According to Boltzmann equation in PET-MAD, on a structure that the potential relaxed and DFT didn't, LiCu2PS4 (space group I-42m) (temperature: 300) has a mean lattice thermal conductivity at 300 K by the Boltzmann equation in a learned potential of 5.11 W/(m K), a lattice thermal conductivity in its best direction at 300 K by the Boltzmann equation in a learned potential of 5.28 W/(m K), a lattice thermal conductivity in its worst direction at 300 K by the Boltzmann equation in a learned potential of 5.02 W/(m K), a ratio of the best direction's lattice thermal conductivity to the worst's at 300 K by the Boltzmann equation in a learned potential of 1.05, a mean lattice thermal conductivity with one isotope of each element at 300 K by the Boltzmann equation in a learned potential of 5.15 W/(m K) and a mean width of the phonons, as a share of their frequency, at 300 K by the Boltzmann equation in a learned potential of 3.83 %.
Experimentally, GdVO4 (I41/amd) has a thermal conductivity of 8.5 W/(m K) (in the basal plane, 295 K, quasi-one-dimensional flash method). According to Boltzmann equation in PET-OMat, on a structure that the potential relaxed and DFT didn't, zircon-type gadolinium orthovanadate (temperature: 300) (remark: without scattering by spins) has a mean lattice thermal conductivity at 300 K by the Boltzmann equation in a learned potential of 6.27 W/(m K), a lattice thermal conductivity in its best direction at 300 K by the Boltzmann equation in a learned potential of 8.22 W/(m K), a lattice thermal conductivity in its worst direction at 300 K by the Boltzmann equation in a learned potential of 5.30 W/(m K), a ratio of the best direction's lattice thermal conductivity to the worst's at 300 K by the Boltzmann equation in a learned potential of 1.55, a mean lattice thermal conductivity with one isotope of each element at 300 K by the Boltzmann equation in a learned potential of 6.30 W/(m K) and a lattice thermal conductivity along a at 300 K by the Boltzmann equation in a learned potential of 5.30 W/(m K).